DFT results

In the lab, undoped ZnSnP2 (I-42d) shows a band gap of 1.67 eV (295 K, band-to-band photoluminescence). Calculations on Pb substituting for Sn in chalcopyrite ZnSnP2 (I-42d) (1 in 10) with DFT-HSE06 yield a computed widest gap near the Fermi level of 1.506 eV and a computed gap between filled and empty levels of 1.506 eV. With r²SCAN0, we obtain for In substituting for Sn in Ca4Sn3GeN8 (R-3m) (1 in 6) a computed widest gap near the Fermi level of 1.876 eV, a computed gap between filled and empty levels of 0.179 eV, a net spin moment of the cell of 1 μB and a largest spin moment on one atom of 0.221 μB. With DD-RSH-CAM, we obtain for a N atom occupying a P lattice site in chalcopyrite-type BeSiP2 (on 1 of 32 sublattice sites) a computed widest gap near the Fermi level of 1.902 eV and a computed gap between filled and empty levels of 1.902 eV. Experimentally, undoped Fe3Al2Si3 (P-1) has a band gap of 0.18 eV (polycrystal, Arrhenius plot of resistivity). With HSE12, we obtain for a C atom occupying a Si lattice site (7-fold site) in triclinic Fe3Al2Si3 (No. 2) (doped with 8.33% carbon) a computed widest gap near the Fermi level of 1.373 eV and a computed gap between filled and empty levels of 1.373 eV. Calculations on CdVO3 (Pnma) with DFT-r2SCAN (remark: doubtful) yield a computed widest gap near the Fermi level of 1.766 eV. Calculations on a Fe atom occupying a S lattice site in monoclinic SO3 (No. 14) (on 1 of 8 sublattice sites) with HISS (remark: doubtful) yield a computed widest gap near the Fermi level of 4.036 eV. With DFT (LDA), we obtain for monoclinic KFeAgF6 (No. 5) a computed widest gap near the Fermi level of 0.716 eV and a computed gap between filled and empty levels of 0.716 eV. Calculations on a Pt atom occupying a Si lattice site in orthorhombic MgCu2SiSe4 (No. 31) (on 1 of 4 sublattice sites) with DFT-HSE06 yield a computed widest gap near the Fermi level of 0.963 eV and a computed gap between filled and empty levels of 0.607 eV. Calculations on a Br atom occupying a S lattice site (site 3 of 4) in trigonal ordered ZnS0.5Se0.375Te0.125 (No. 156) (on 1 of 12 sublattice sites) with DFT-HSE06 yield a computed widest gap near the Fermi level of 0.801 eV and a computed gap between filled and empty levels of 0.000 eV. With DFT-r2SCAN, we obtain for a Sb atom occupying a Zn lattice site in tetragonal Rb3ZnH5 (No. 140) (on 1 of 4 sublattice sites) a computed widest gap near the Fermi level of 1.063 eV and a computed gap between filled and empty levels of 0.976 eV. Calculations on Cd substituting for Fe in FeSO4F (C2/c) (1 in 4) with DFT-r2SCAN (remark: not the ground state) yield a computed widest gap near the Fermi level of 1.370 eV and a computed gap between filled and empty levels of 0.000 eV. Calculations on tetragonal CaYSe2F (No. 129) with DFT-HSE06 yield a computed widest gap near the Fermi level of 0.484 eV and a computed gap between filled and empty levels of 0.484 eV. When undoped SiO2 (phase not stated) is measured, the band gap is 9.0 eV (indirect). Calculations on a N atom occupying an O lattice site (site 1 of 3) in tetragonal SiO2 (No. 141) (doped with 3.12% nitrogen) with DFT-HSE06 yield a computed widest gap near the Fermi level of 3.523 eV, a computed gap between filled and empty levels of 2.805 eV, a net spin moment of the cell of 1 μB and a largest spin moment on one atom of 0.612 μB. Calculations on Sn2STe (Pmc21) with DFT-HSE06 yield a computed widest gap near the Fermi level of 0.554 eV and a computed gap between filled and empty levels of 0.554 eV. Calculations on a Cl atom occupying a Se lattice site (site 2 of 6) in a sheet of ScBi2SbSe6 (on 1 of 24 sublattice sites) with DFT-HSE06 yield a computed widest gap near the Fermi level of 1.292 eV and a computed gap between filled and empty levels of 0.000 eV. Calculations on a neutral vacancy on the Ca sublattice (site 3 of 3) in orthorhombic Ca4NBiSe (No. 63) (calculated in a cell of 28 atoms) with r²SCAN+SOC yield a computed widest gap near the Fermi level of 0.942 eV and a computed gap between filled and empty levels of 0.000 eV. Experimentally, undoped MoO3 (orthorhombic alpha-MoO3, Pnma) has a band gap of 3.2 eV. Calculations on a Pd atom occupying a Mo lattice site in MoO3-II (No. 11) (on 1 of 8 sublattice sites) with HSE12s yield a computed widest gap near the Fermi level of 2.834 eV, a computed gap between filled and empty levels of 2.834 eV, a net spin moment of the cell of 2 μB and a largest spin moment on one atom of 0.910 μB. With B3PW91, we obtain for a neutral native Pb interstitial in monoclinic PbSnSSe (No. 11) (calculated in a cell of 32 atoms) (remark: doubtful) a computed widest gap near the Fermi level of 0.855 eV and a computed gap between filled and empty levels of 0.855 eV. Calculations on a neutral Cd-on-Te antisite in Cd7Se5Te2 (I-4m2) (28-atom cell) with r²SCAN+rVV10 (remark: doubtful: the moment doesn't fit the electron count, so bands are partly filled on this k-mesh) yield a computed widest gap near the Fermi level of 0.371 eV and a computed gap between filled and empty levels of 0.000 eV. Calculations on an Au atom occupying a Cd lattice site (site 2 of 3) in trigonal ordered Mg0.125Cd0.875O (No. 156) (on 1 of 21 sublattice sites) with HSE12s yield a computed widest gap near the Fermi level of 1.389 eV, a computed gap between filled and empty levels of 1.389 eV, a net spin moment of the cell of 1 μB and a largest spin moment on one atom of 0.384 μB. With DFT-PBEsol, we obtain for Er substituting for Mg in MgCN2 (R-3m) (1 in 16) (remark: doubtful) a computed widest gap near the Fermi level of 1.078 eV. In the lab, undoped GdNbO4 (monoclinic fergusonite, C2/c) shows a band gap of 4.93 eV (powder, UV-vis diffuse reflectance). Calculations on a Br atom occupying an O lattice site (3-fold site) in monoclinic GdNbO4 (No. 15) (on 1 of 16 sublattice sites) with DFT-HSE06 yield a computed widest gap near the Fermi level of 3.226 eV, a computed gap between filled and empty levels of 1.347 eV, a net spin moment of the cell of 27 μB and a largest spin moment on one atom of 6.844 μB. With DFT-r2SCAN, we obtain for a Se atom occupying a Te lattice site (next to 2 Hg and 2 Zn) in tetragonal ordered Cd0.25Hg0.25Zn0.5Te (No. 115) (doped with 12.5% selenium) a computed widest gap near the Fermi level of 0.823 eV and a computed gap between filled and empty levels of 0.823 eV. Calculations on monoclinic BaP3 (No. 14) with DFT-HSE06 yield a computed widest gap near the Fermi level of 2.070 eV and a computed gap between filled and empty levels of 2.070 eV.